Computed values

Task: estimate the r2SCAN+U+rVV10 result for CrOF3 in P41.
Answer: average volume per atom 11.4 Å^3/atom

Q: What does r2SCAN+U give for Sr16BeCr7W8O48 in I4/m?
A: The average volume per atom is 12.0 Å^3/atom.

Task: estimate the r2SCAN+rVV10 result for NaSrTeF in P4/nmm.
Answer: average volume per atom 24.4 Å^3/atom

Task: estimate the r2SCAN+rVV10 result for Cu3Ag17 in P1.
Answer: average volume per atom 16.2 Å^3/atom

Q: What does HSE06 give for Cd2(SO4)S in I-42d?
A: The average volume per atom is 18.4 Å^3/atom.

Task: estimate the r2SCAN result for Hf3N2Te in P63/mmc.
Answer: average volume per atom 15.0 Å^3/atom

Task: estimate the r2SCAN result for Zr2RuSb2 in Pn-3m.
Answer: average volume per atom 23.7 Å^3/atom

Q: What does r2SCAN+rVV10 give for GdBi18Sb5Se36 in Pm?
A: The average volume per atom is 28.9 Å^3/atom.

Task: estimate the r2SCAN+rVV10 result for CsSm2CuSe4 in Cmcm.
Answer: average volume per atom 28.0 Å^3/atom
In the lab, it shows a volume of 27.88 Å³/atom (diffraction).

Task: estimate the r2SCAN+rVV10 result for Bi3Te in Pmm2.
Answer: average volume per atom 33.7 Å^3/atom

Task: estimate the r2SCAN result for Sr2Ho3Ir4Ge4Si6 in P4/mbm.
Answer: average volume per atom 19.0 Å^3/atom

Task: estimate the r2SCAN result for Sr11Ge4N6 in P4/nbm.
Answer: average volume per atom 23.6 Å^3/atom
In experiments on it, the volume is 23.56 Å³/atom (173 K, diffraction).

Task: estimate the r2SCAN+rVV10 result for Na7TlCl8 in R-3m.
Answer: average volume per atom 22.7 Å^3/atom

Task: estimate the r2SCANh result for Mg5HfNb5BO21 in Cc.
Answer: average volume per atom 12.9 Å^3/atom

Task: estimate the r2SCAN result for Zn3Rh2SnO8 in C2/m.
Answer: average volume per atom 11.3 Å^3/atom

Task: estimate the r2SCAN0 result for Rb2Y3BO4N2 in R-3m.
Answer: average volume per atom 15.9 Å^3/atom

Q: What does LDA give for ErNiAl4Ge2 in R-3m?
A: The average volume per atom is 17.5 Å^3/atom.

Task: estimate the r2SCAN result for FeVW6Se16 in Amm2.
Answer: average volume per atom 21.7 Å^3/atom

Task: estimate the r2SCAN result for NaRhSn2 in I-42d.
Answer: average volume per atom 24.9 Å^3/atom

Q: What does r2SCAN+rVV10 give for radium nitrate (Ra(NO3)2) in P-1?
A: The average volume per atom is 13.9 Å^3/atom.

Q: What does r2SCAN give for Pb3BiIr4O14 in R-3m?
A: The average volume per atom is 12.4 Å^3/atom.

Task: estimate the r2SCAN result for Mo5CuZn3Al11 in C2.
Answer: average volume per atom 14.5 Å^3/atom

Task: estimate the PBEsol result for Ba3GeO in Cmcm.
Answer: average volume per atom 29.5 Å^3/atom

Task: estimate the r2SCAN+rVV10 result for GeSiS3 in P21.
Answer: average volume per atom 24.1 Å^3/atom